Calculated properties

r²SCAN run on Ruddlesden-Popper Ca₄O₁₀Ti₃ finished: strongest Raman line = 133 cm-1, strongest Raman line percent of area = 16, strongest Raman line efficiency = 330 ×10⁻⁹ per cm per sr, total Raman efficiency = 2100 ×10⁻⁹ per cm per sr, mean electronic permittivity = 5.07
r²SCAN+rVV10 and r²SCAN run on Au₂BaGeS₄ (space group I222) finished: strongest Raman line = 54 cm-1, strongest Raman line percent of area = 29, strongest Raman line efficiency = 2700 ×10⁻⁹ per cm per sr, total Raman efficiency = 9300 ×10⁻⁹ per cm per sr, mean electronic permittivity = 6.25
r²SCAN+rVV10 and r²SCAN run on S₂Se (space group C2) finished: strongest Raman line = 367 cm-1, strongest Raman line percent of area = 41, strongest Raman line efficiency = 4500 ×10⁻⁹ per cm per sr, total Raman efficiency = 11000 ×10⁻⁹ per cm per sr, mean electronic permittivity = 6.53
r²SCAN run on YCuS2 (space group Pnma) finished: strongest Raman line = 316 cm-1, strongest Raman line percent of area = 20, strongest Raman line efficiency = 1000 ×10⁻⁹ per cm per sr, total Raman efficiency = 4900 ×10⁻⁹ per cm per sr, mean electronic permittivity = 7.10
r²SCAN+rVV10 and r²SCAN run on SeTe₂Zn₃ (space group Cc) finished: strongest Raman line = 175 cm-1, strongest Raman line percent of area = 23, strongest Raman line efficiency = 85 ×10⁻⁹ per cm per sr, total Raman efficiency = 380 ×10⁻⁹ per cm per sr, mean electronic permittivity = 7.43
r²SCAN run on BeCu₂GeS₄ (space group I4̄2m) finished: strongest Raman line = 345 cm-1, strongest Raman line percent of area = 34, strongest Raman line efficiency = 12000 ×10⁻⁹ per cm per sr, total Raman efficiency = 36000 ×10⁻⁹ per cm per sr, mean electronic permittivity = 7.87
r²SCAN run on La2Cu2O2SeS (space group P4mm) finished: strongest Raman line = 53 cm-1, strongest Raman line percent of area = 51, strongest Raman line efficiency = 2000 ×10⁻⁹ per cm per sr, total Raman efficiency = 3900 ×10⁻⁹ per cm per sr, mean electronic permittivity = 6.89
r²SCAN run on AgBaFSe (space group P4/nmm) finished: strongest Raman line = 68 cm-1, strongest Raman line percent of area = 35, strongest Raman line efficiency = 470 ×10⁻⁹ per cm per sr, total Raman efficiency = 1400 ×10⁻⁹ per cm per sr, mean electronic permittivity = 5.08
r²SCAN run on CaP₂SrZn (space group Cmc2₁) finished: strongest Raman line = 68 cm-1, strongest Raman line percent of area = 31, strongest Raman line efficiency = 1900 ×10⁻⁹ per cm per sr, total Raman efficiency = 6200 ×10⁻⁹ per cm per sr, mean electronic permittivity = 8.16
r²SCAN run on O₂Te (space group Ima2) finished: strongest Raman line = 787 cm-1, strongest Raman line percent of area = 19, strongest Raman line efficiency = 390 ×10⁻⁹ per cm per sr, total Raman efficiency = 2000 ×10⁻⁹ per cm per sr, mean electronic permittivity = 4.47; vs experiment: O2Te (alpha, tetragonal paratellurite, P41212): electronic permittivity 5.38 (single crystal, along c, 300 K, FT-IR reflectance)
r²SCAN run on monoclinic Ag₂CO₃ finished: strongest Raman line = 53 cm-1, strongest Raman line percent of area = 16, strongest Raman line efficiency = 190 ×10⁻⁹ per cm per sr, total Raman efficiency = 1200 ×10⁻⁹ per cm per sr, mean electronic permittivity = 4.23
r²SCAN run on AsO₃Sc (space group R3m) finished: strongest Raman line = 566 cm-1, strongest Raman line percent of area = 22, strongest Raman line efficiency = 110 ×10⁻⁹ per cm per sr, total Raman efficiency = 500 ×10⁻⁹ per cm per sr, mean electronic permittivity = 3.75
r²SCAN run on InS (space group Pnnm) finished: strongest Raman line = 146 cm-1, strongest Raman line percent of area = 59, strongest Raman line efficiency = 8900 ×10⁻⁹ per cm per sr, total Raman efficiency = 15000 ×10⁻⁹ per cm per sr, mean electronic permittivity = 7.85
r²SCAN run on In₂O₅P (space group P1̄) finished: strongest Raman line = 163 cm-1, strongest Raman line percent of area = 31, strongest Raman line efficiency = 190 ×10⁻⁹ per cm per sr, total Raman efficiency = 620 ×10⁻⁹ per cm per sr, mean electronic permittivity = 3.96
r²SCAN run on Ga7BN8 (space group Cm) finished: strongest Raman line = 670 cm-1, strongest Raman line percent of area = 12, strongest Raman line efficiency = 89 ×10⁻⁹ per cm per sr, total Raman efficiency = 710 ×10⁻⁹ per cm per sr, mean electronic permittivity = 5.44
r²SCAN run on BiTeO4 (space group C2) finished: strongest Raman line = 153 cm-1, strongest Raman line percent of area = 8, strongest Raman line efficiency = 290 ×10⁻⁹ per cm per sr, total Raman efficiency = 3600 ×10⁻⁹ per cm per sr, mean electronic permittivity = 5.31
r²SCAN+rVV10 and r²SCAN run on AgAlMg₂Te₄ (space group I4̄2m) finished: strongest Raman line = 118 cm-1, strongest Raman line percent of area = 34, strongest Raman line efficiency = 450 ×10⁻⁹ per cm per sr, total Raman efficiency = 1300 ×10⁻⁹ per cm per sr, mean electronic permittivity = 6.06
r²SCAN run on BiCu₂LaO₂S₂ (space group P4mm) finished: strongest Raman line = 61 cm-1, strongest Raman line percent of area = 40, strongest Raman line efficiency = 9600 ×10⁻⁹ per cm per sr, total Raman efficiency = 24000 ×10⁻⁹ per cm per sr, mean electronic permittivity = 8.62
r²SCAN+rVV10 and r²SCAN run on GaLa₅Se₈ (space group I4̄) finished: strongest Raman line = 121 cm-1, strongest Raman line percent of area = 15, strongest Raman line efficiency = 660 ×10⁻⁹ per cm per sr, total Raman efficiency = 4400 ×10⁻⁹ per cm per sr, mean electronic permittivity = 9.03
r²SCAN run on O₆SnTiZr (space group P4₂nm) finished: strongest Raman line = 425 cm-1, strongest Raman line percent of area = 29, strongest Raman line efficiency = 260 ×10⁻⁹ per cm per sr, total Raman efficiency = 880 ×10⁻⁹ per cm per sr, mean electronic permittivity = 5.07
r²SCAN+rVV10 and r²SCAN run on CaGeTe₂ (space group Pm) finished: strongest Raman line = 84 cm-1, strongest Raman line percent of area = 59, strongest Raman line efficiency = 210000 ×10⁻⁹ per cm per sr, total Raman efficiency = 350000 ×10⁻⁹ per cm per sr, mean electronic permittivity = 12.64
r²SCAN run on beta-SnF2 (space group P212121) finished: strongest Raman line = 371 cm-1, strongest Raman line percent of area = 28, strongest Raman line efficiency = 94 ×10⁻⁹ per cm per sr, total Raman efficiency = 330 ×10⁻⁹ per cm per sr, mean electronic permittivity = 3.24
r²SCAN run on Be₅Sc (space group P6/mmm) finished: strongest Raman line = 472 cm-1
r²SCAN run on CaNO₂Ta (space group Pmc2₁) finished: strongest Raman line = 106 cm-1, strongest Raman line percent of area = 22, strongest Raman line efficiency = 2600 ×10⁻⁹ per cm per sr, total Raman efficiency = 11000 ×10⁻⁹ per cm per sr, mean electronic permittivity = 6.09